Computed values

| Crystal | Symmetry | Case | Theory | Remark | Result | experiment |
|---|---|---|---|---|---|---|
| Mg3Hg2S4Se | I-4m2, tetragonal | - | PET-MAD-S 1.6 (machine-learned potential) | - | arithmetic mean of the Voigt and Reuss shear moduli 16.78 GPa; E_Hill 45.66 GPa; C11 83.33 GPa; C12 33.41 GPa; C13 48.24 GPa; C33 63.62 GPa | - |
| Sc2SeTe2 | R-3m | +2.4% biaxial strain in the (0001) plane, other dimensions held | rVV10 | - | strain energy Es 9.660 meV per atom; average of the two in-plane principal stresses (tension taken as positive) 2.191 GPa | - |
| Na5H4F | R-3m, rhombohedral | under biaxial strain of -0.5% in the (0001) plane | DFT-HSE06 | - | theoretical direct band gap 5.457 eV; strain energy Es 0.180 meV per atom; average of the two in-plane principal stresses (tension taken as positive) -0.349 GPa | - |
| TlKC2O6 | R-3, rhombohedral | - | DFT-HSE06 | doubtful | CBM effective mass 0.95 m0 | - |
| Ti2C | P-3m1, trigonal | - | DFT-PBEsol | - | N(E) within ~0.2 eV of EF 0.760 states/eV per atom; mean magnitude of the group velocity on the Fermi surface 2.472 10⁵ m/s; arithmetic mean of the Voigt and Reuss shear moduli 64.45 GPa; E_Hill 167.8 GPa; C11 351.5 GPa; C12 60.62 GPa | - |
| AgBa2SbO6 | I4/m, tetragonal | - | DFT-HSE06 | - | CBM effective mass 3.97 m0 | - |
| Zn4S2SeTe | P3m1, trigonal | - | Stillinger-Weber (force field) | without LO-TO splitting | ω_max(Γ) 446 1/cm | - |
| YSCl | Pmmn, orthorhombic | - | rev-vdW-DF2 | doubtful: the result may have an error that comes from the set-up or the analysis | harmonic average of the effective mass of holes over crystal directions 0.647 m0 | - |
| ZrHfSeS5 | Pm, monoclinic | - | optPBE-vdW | - | harmonic average of the effective mass of holes over crystal directions 0.693 m0 | - |
| Pt3IrW4 | Fmm2, orthorhombic | -1.6% uniaxial deformation along [010] | DFT-r2SCAN | - | average volume per atom 15.1 A^3/atom | - |
| cubic Laves phase Rh2Pu | - | - | optB86b-vdW | doubtful: it includes the strain energy of another functional's geometry | formation energy per atom -0.62 eV/atom | formation enthalpy -180 kJ/mol (298 K, Knudsen effusion mass spectrometry) |
| C9H10N2 | P21 | - | optB88-vdW | - | theoretical band gap 3.94 eV | - |
| NbTiO4 | I-4m2, tetragonal | - | DFT-PBEsol | doubtful: the cells may be in different spin or electronic states, so their differences needn't come from the stated change | N(E) within ~0.2 eV of EF 0.634 states/eV per atom | - |
| C5H8BrIN2OS | P-1, triclinic | - | SevenNet-l3i5+D3(BJ) (machine-learned potential) | - | average volume per atom 12.9 A^3/atom | volume 13.41 Å³/atom (294 K, diffraction) |
| In3BP4 | R-3m, rhombohedral | 6 GPa | DFT-PBEsol | - | unit cell dimension a 3.589 Å; unit-cell parameter c 35.75 Å; mass per unit volume 5.984 g/cm3; avg. NN distance rNN 2.487 Å | - |
| Ru3Ir3W2 | P-3m1, trigonal | - | DFT-r2SCAN | - | formation energy per atom -0.27 eV/atom | - |
| In4Au4PdNi3Pt4 | I4mm, tetragonal | - | TM | - | N(E) within ~0.4 eV of EF 0.414 states/eV per atom | - |
| CoZrNbSi2 | C2/m, monoclinic | - | DFT-r2SCAN | - | mass per unit volume 6.647 g/cm3; avg. NN distance rNN 2.416 Å; unit cell dimension a 9.943 Å; unit cell dimension b 3.704 Å; unit-cell parameter c 9.215 Å; conventional-cell β 118.2 degrees | - |
| Ti3Hf2CN4 | I4mm, tetragonal | - | CHGNet 0.3.0 (machine-learned potential) | - | average volume per atom 10.7 A^3/atom | - |
| corundum-type In2S3 | - | -1% uniaxial deformation along [11-20] | DFT-HSE06 | - | unit cell dimension a 6.594 Å; unit-cell parameter c 17.71 Å; mass per unit volume 4.906 g/cm3; avg. NN distance rNN 2.551 Å; shortest center-to-vertex distance in the In coordination polyhedron 2.548 Å; distance from In to its farthest first-shell neighbor 2.718 Å | unstrained In2S3 (R-3c): a = 6.561, c = 17.57 Å (diffraction); unstrained In2S3 (β, I41/amd): density 4.61 g/cm³ |
| CsBaHgBi | F-43m | - | RPA@r2SCAN | - | formation energy per atom -0.65 eV/atom | - |
| Pu2SOBr2 | P-4m2 | - | LDA+U | - | theoretical band gap 1.46 eV | - |
| Ni2ZrMg | P4/mmm, tetragonal | P4/mmm ordering, 67% unlike pairs | EAM (force field) | - | E − E(Fm-3m ordering) -44.58 meV per atom | - |
| Sr5Ag | P4/mmm | +2% biaxial strain in the (100) plane, other dimensions held | HISS | - | theoretical band gap 0.00 eV | - |
| AlRu3YSb | P-6m2, hexagonal | - | DFT-PBEsol | - | mass per unit volume 8.415 g/cm3; avg. NN distance rNN 2.647 Å; unit cell dimension a 5.566 Å; unit-cell parameter c 3.978 Å; average distance from the Sb site to its 6 nearest neighbors 2.597 Å | - |
| Au7PtSc | Imm2, orthorhombic | - | DFT-HSE06 | - | theoretical band gap 0.00 eV | - |
| C3H9IPb | P21/m, monoclinic | - | PBEsol+D3 | doubtful | harmonic average of the effective mass of holes over crystal directions 3.599 m0 | - |
| Sn2NiU | P4/nmm, tetragonal | - | AM05 | not the ground state; doubtful: it includes the strain energy of another functional's geometry | formation energy per atom -0.12 eV/atom | - |
| WNbB2 | Amm2, orthorhombic | - | vdW-DF-cx | - | N(E) within ~0.2 eV of EF 0.369 states/eV per atom; mean magnitude of the group velocity on the Fermi surface 5.932 10⁵ m/s | - |
| NbTa4CrGe6 | P2/m, monoclinic | - | DFT-HSE06 | - | theoretical band gap 0.00 eV | - |
| KSiO2H | Cmcm, orthorhombic | - | DFT-r2SCAN | - | mass per unit volume 1.441 g/cm3; avg. NN distance rNN 1.741 Å; unit cell dimension a 6.554 Å; unit-cell parameter c 7.461 Å; average distance from the Si site to its 3 nearest neighbors 1.526 Å | - |
| Al5In2As4Sb3 | R3m, rhombohedral | -0.75% uniaxial deformation along [0001] | DFT-HSE06 | - | theoretical band gap 0.38 eV | - |